Computed values

BLYP predicts that zinc blende BP (F$\bar{4}$3m, No. 216) (+1% uniaxial deformation along [110]) has a wavenumber of the lowest-lying optical phonon at the Brillouin zone centre (negative if imaginary) of 760.5 cm⁻¹, a one-third of the trace of the high-frequency dielectric tensor of 8.824 and a directionally averaged long-wavelength refractive index of 2.971. As measured, unstrained BP (F-43m) has a refractive index of 3.3 (at 496 nm, 298 K, Brewster angle). As measured, unstrained BP (zincblende, F-43m) has an electronic permittivity of 8.6.

rVV10 gives BiSeI (C2/m, No. 12) (in the BiSI lattice) a calculated band gap of 0.81 eV. As measured, unstrained BiSeI (Pnma) has an optical gap of 1.3 eV (light polarised E parallel to c).

PBEsol gives Ba$_{2}$Cu$_{3}$AgO$_{4}$ (C2/m, No. 12) (pressurized to 1.5 GPa) a mean atomic volume of 16.2 Å³ per atom.

PET-MAD-S 1.6 (machine-learned potential) gives Tl$_{2}$SrSnTe$_{4}$ (I$\bar{4}$2m, No. 121) a mean atomic volume of 35.9 Å³ per atom.

PBEsol predicts that Hf$_{4}$CuGeC$_{2}$ (P$\bar{6}$m2, No. 187) has a formation energy per atom of -0.68 eV/atom.

PET-OMat-S (machine-learned potential) predicts that PtSiGe (Pmn21) has a wavenumber of the lowest-lying optical phonon at the Brillouin zone centre (negative if imaginary) of 69.81 cm⁻¹.

PBEsol+DMFT gives Mg$_{2}$NiO$_{3}$ (Immm, No. 71) (-1% uniaxial deformation along [100]) a highest long-lived on-site d-electron moment in the paramagnetic (PM) phase of 1.881 μ_B and an instantaneous d-shell moment (maximum over sites) of 1.911 μ_B.

r²SCAN+rVV10 predicts that AlN (Fm-3m) (-1% biaxial strain in the (110) plane) has a mean atomic volume of 8.0 Å³ per atom. Experiment gives unstrained AlN (P63mc) a volume of 10.43 Å³/atom (diffraction).

r²SCAN predicts that La$_{2}$Ta$_{3}$NbRu$_{6}$ (I4mm, No. 107) has a calculated density of 11.64 g/cm^3, a ⟨d$_{NN}$⟩ of 2.719 Å, an a-axis length of 4.459 Å, a lattice constant c of 21.81 Å, a mean separation ⟨d⟩ between niobium and its 8 closest neighbors of 2.700 Å and a mean separation ⟨d⟩ between tantalum and its 8 closest neighbors of 2.698 Å.

revTPSS gives GeSbO$_{2}$I (I4mm, No. 107) a formation energy per atom of -1.03 eV/atom.

vdW-DF3-opt2 predicts that Sn$_{7}$Ge$_{3}$PbSi (P3m1, No. 156) has a mean atomic volume of 31.6 Å³ per atom.

r²SCAN+SOC predicts that BaLaRu$_{2}$Ge$_{2}$ (P4mm, No. 99) has a mean atomic volume of 24.9 Å³ per atom.

r²SCAN predicts that In$_{2}$AlP$_{2}$Sb (P3m1, No. 156) has a wavenumber of the lowest-lying optical phonon at the Brillouin zone centre (negative if imaginary) of 47.53 cm⁻¹, a lattice thermal conductivity (κ$_{xx}$ + κ$_{yy}$ + κ$_{zz}$)/3 at 300 K of 34.47 W/mK, a κ$_{ph}$(300 K) perpendicular to the c axis of 36.89 W/mK and a Tr(κ$_{L}$)/3 at 300 K with zero isotopic mass variance of 34.81 W/mK.

r²SCAN+SOC predicts that W$_{4}$Ru (I4/mmm, No. 139) has a mean atomic volume of 15.6 Å³ per atom.

evGW@r²SCAN predicts that K$_{2}$MgZnAu$_{2}$Se$_{4}$ (C222, No. 21) has a calculated band gap of 3.07 eV.

PBEsol predicts that MgMnNi4Au2N2 (I4/mmm, No. 139) ((100) in-plane biaxial strain of -3%, no out-of-plane cell relaxation) (remark: not the ground state) has an electronic DOS in a window of about ±0.2 eV centered on the Fermi energy of 0.506 states/eV per atom, a spin polarization ratio near the Fermi energy of -7.26 %, a largest local magnetic moment (spin contribution) of 2.621 μ_B, a ΔE vs. the undeformed cell of 30.14 meV per atom and an average of the two in-plane principal stresses (tension taken as positive) of -15.27 GPa.

PBEsol gives ScNbCo$_{4}$ (F$\bar{4}$3m, No. 216) a formation energy per atom of -0.27 eV/atom.

Stillinger-Weber (force field) predicts that Hg$_{4}$SSe$_{2}$Te (P$\bar{4}$m2, No. 115) has an elastic tensor component C$_{44}$ of 22.19 GPa, a Poisson's ratio (Hill) of 0.347, a longitudinal sound speed in the polycrystalline material of 3.029 km/s, a polycrystalline shear wave velocity of 1.466 km/s and a Debye temperature (elastic) of 160.3 K.

MN12-SX predicts that AlPSe$_{4}$ (I$\bar{4}$, No. 82) has a calculated E$_{g}$^dir of 2.745 eV.

PBEsol gives TaRhAu$_{2}$ (P4/mmm, No. 123) (remark: without LO-TO splitting) an ω$_{max}$(Γ) of 183 cm⁻¹.

PBEsol gives Pb5GeSe6 (C2/m) a mean atomic volume of 27.3 Å³ per atom.

SevenNet-0 (machine-learned potential) predicts that BiAgSeS (P3m1, No. 156) (remark: without LO-TO splitting) has an ω$_{max}$(Γ) of 272 cm⁻¹.

PBEsol gives Rb2SnZn2Te4 (C2/m) (remark: doubtful) a static dielectric constant of 20.1.

HSEsol gives dhcp Cu (remark: doubtful: it includes the strain energy of another functional's geometry) an energy relative to fcc of 7.57 meV per atom.

PBEsol+SOC predicts that SrAg$_{2}$Al$_{3}$ (P6/mmm, No. 191) (in the SrPd$_{2}$Al$_{3}$ lattice) has an electronic DOS in a window of about ±0.2 eV centered on the Fermi energy of 0.289 states/eV per atom.

r²SCAN predicts that TiRhCuPb (F$\bar{4}$3m, No. 216) has a mean atomic volume of 16.1 Å³ per atom.

r²SCAN predicts that Ti2MnTl (P4/mmm) has an electronic DOS in a window of about ±0.4 eV centered on the Fermi energy of 0.587 states/eV per atom and a maximum zone-centre vibrational frequency of the computational cell of 296.7 cm⁻¹.

r²SCAN predicts that Ga$_{2}$AlN$_{3}$ (P3m1, No. 156) (+1% uniaxial deformation along [0001]) has an average transverse strain of -0.160 %.

PET-OMAD-S (machine-learned potential) gives GaAl$_{2}$BN$_{4}$ (I$\bar{4}$2m, No. 121) (ε$_{biax}$ = -1% in the (001) plane) a ΔE vs. the undeformed cell of 2.179 meV per atom and an average of the two in-plane principal stresses (tension taken as positive) of -3.727 GPa.

rVV10 predicts that GeAs$_{2}$Te$_{4}$ (R$\bar{3}$m, No. 166) (-3.6% uniaxial deformation along [1$\bar{1}$00]) has a wavenumber of the lowest-lying optical phonon at the Brillouin zone centre (negative if imaginary) of -73.33 cm⁻¹.

MACE-MPA-0 (machine-learned potential) predicts that CaPtPb$_{2}$O$_{6}$ (Cmmm, No. 65) (+1.5% uniaxial deformation along [100]) has a mean atomic volume of 15.0 Å³ per atom.

LDA predicts that Sc$_{3}$S$_{2}$ (R$\bar{3}$m, No. 166) (+2.4% uniaxial deformation along [0001]) has an electronic DOS in a window of about ±0.2 eV centered on the Fermi energy of 0.963 states/eV per atom, a ΔE vs. the undeformed cell of 3.794 meV per atom and a uniaxial stress σ (positive in tension) of 2.872 GPa.